Simulation summary

r2SCAN meta-GGA gives the GaTaZr<sub>2</sub> (331) surface (No. 225) a surface energy γ of 1.8 J/m².
r2SCAN+rVV10 predicts that MgCs<sub>2</sub>S<sub>3</sub> (No. 2) has a Debye sound velocity of 1.67 km s⁻¹, a max. P-wave velocity V<sub>P</sub> over all directions of 3.75 km s⁻¹, a slowest speed of sound in any crystal direction of 0.94 km s⁻¹, a polycrystalline specific acoustic impedance ρv_L of 9.9 MRayl and a Cahill minimum thermal conductivity κ<sub>min</sub> at room temperature of 0.33 W/m-K.
r2SCAN+rVV10 predicts that CsNi4Ge3 (P4/mmm) has a magnetic moment of 0.0 μ_B/atom.
r2SCAN meta-GGA gives Y<sub>2</sub>NH<sub>3</sub> (No. 122) a mass density of 4.20 g/cm³, an energy above the convex hull of competing phases of 59 meV per atom and a cohesive energy of 4.41 eV per atom.
r2SCAN meta-GGA predicts that the V<sub>5</sub>Cr<sub>2</sub>Al<sub>4</sub>GaO<sub>18</sub> (110) surface (No. 2) has a surface energy γ of 1.5 J/m².
r2SCAN meta-GGA gives the W<sub>2</sub>Nb<sub>2</sub>Sc<sub>3</sub>CsO<sub>16</sub> (100) surface (No. 13) an ionisation potential from a semi-local functional of 3.41 eV and a semilocal electron affinity χ = E<sub>vac</sub> − E<sub>C</sub> of -0.39 eV.
r2SCAN+rVV10 gives Cs<sub>3</sub>C<sub>8</sub> (No. 187) a mass density of 2.49 g/cm³, an energy above the convex hull of competing phases of 21 meV per atom, a cohesive energy of 5.87 eV per atom and a DOS at the Fermi level of 0.44 per eV per atom.
HSEsol gives MgCuNaTe<sub>2</sub> (No. 156) a magnetic moment of 0.0 μ_B/atom.
r2SCANh gives Mg14NiSn16SiP32 (P1) a heat of formation of -0.4 eV per atom.
r2SCAN+D4 predicts that Y4Rh3O4(OH)2Se2S2 (P-3m1) has an average volume per atom of 14 Å^3/atom.
r2SCAN+rVV10 gives the Al<sub>2</sub>Ir<sub>4</sub>Ta<sub>3</sub>Sb<sub>3</sub> (110) surface (No. 215) a surface energy γ of 2.4 J/m².
r2SCAN+rVV10 predicts that BiSiSe<sub>3</sub> (No. 148) has a heat of formation of -0.5 eV per atom.
r2SCAN meta-GGA gives AgPH<sub>2</sub> (No. 97) a magnetic moment of 0.0 μ_B/atom.
r2SCAN meta-GGA gives TaCoAl (Imma) a heat of formation of -0.4 eV per atom.
HSE06 hybrid DFT predicts that Cs₂Cd₂AsBr₃ (P4̄m2) has a calculated smallest direct gap of 2.10 eV and a calculated electronic band gap E<sub>g</sub> with SOC included of 1.83 eV.
r2SCAN+rVV10 gives Mo<sub>6</sub>AcLiSe<sub>6</sub>S<sub>2</sub> (No. 1) a shear modulus of 43 GPa and a tensile modulus of 110 GPa.
LAK predicts that Al<sub>2</sub>Zn<sub>16</sub>Mg<sub>15</sub>Si<sub>31</sub>P<sub>64</sub> (No. 5) has a mass density of 2.77 g/cm³ and an energy above the convex hull of competing phases of 18 meV per atom.
the study of doping limits (r2SCAN, against HSE06's band edges) predicts that chalcopyrite CdSnP2 (I-42d) has a p-type dopability limit above the valence band edge of 0.15 eV and an n-type dopability limit below the conduction-band minimum (CBM) of -0.38 eV.
the study of a defect in DD-RSH-CAM (with r2SCAN's lattice and size correction) predicts that interstitial H in Na3Cd2SbO6 (C2/c) has a DD-RSH-CAM formation energy of H_i⁺ at the VBM referenced to H<sub>2</sub> gas of -2.86 eV.
r2SCAN+U predicts that CrNaRb<sub>2</sub>F<sub>6</sub> (No. 225) has a mass density of 4.04 g/cm³.
an estimate of Ce³⁺'s light (PBEsol ΔSCF and a learned potential's force constants) gives CaY4Mg3Al4Hf4O24 (I-4) an estimated Stokes shift for trivalent cerium of 0.16 eV and an estimated spectral width of each of the two luminescence bands of trivalent cerium at room temperature of 170 meV.
r2SCAN+rVV10 gives TcAl<sub>6</sub>Si<sub>16</sub>SeO<sub>48</sub> (No. 1) a bulk modulus B<sub>0</sub> of 58 GPa.
r2SCAN meta-GGA predicts that the Ga<sub>3</sub>PtNi<sub>2</sub> (210) surface (No. 19) (non-spin-polarized) has a surface energy γ of 1.5 J/m².
r2SCAN meta-GGA gives Y3AgF10 (Fm-3m) a heat of formation of -4.0 eV per atom.
r2SCAN meta-GGA gives AgTaMoS4 (Cmcm) a mass density of 6.26 g/cm³, an energy above the convex hull of competing phases of 8 meV per atom and a cohesive energy of 4.97 eV per atom.
r2SCAN+rVV10 gives Ta<sub>9</sub>S (No. 123) (remark: with spin-orbit coupling) an energy above the convex hull of competing phases of 43 meV per atom.
DFT (PBEsol) gives the Pt<sub>4</sub>Si<sub>3</sub>As (100) surface (No. 4) a work function Φ of 4.8 eV.
r2SCAN meta-GGA gives LiAgHgGeS4 (Pc) an ionisation energy of a hydrogen-like donor of 33.5 meV, a hydrogenic donor radius of 19.9 Å and a static relative permittivity ε<sub>r</sub> screening a point charge of 10.9.
r2SCAN meta-GGA gives an interstitial N atom in PtLa<sub>2</sub>Ge (No. 11) a total magnetic moment of the cell with one extra N atom relative to the pristine cell of 0.00 Bohr magnetons.
DFT (PBEsol) predicts that Ta<sub>2</sub>La<sub>2</sub>O<sub>7</sub>Cl<sub>2</sub> (No. 84) has a calculated smallest direct gap of 2.88 eV.
r2SCAN meta-GGA gives IrSnI<sub>5</sub> (No. 4) a bulk modulus B<sub>0</sub> of 7 GPa.
PBE0 gives Ba3Te2O7 (C2/c) a calculated smallest direct gap of 4.28 eV, a mass density of 5.96 g/cm³ and an energy above the convex hull of competing phases of 97 meV per atom.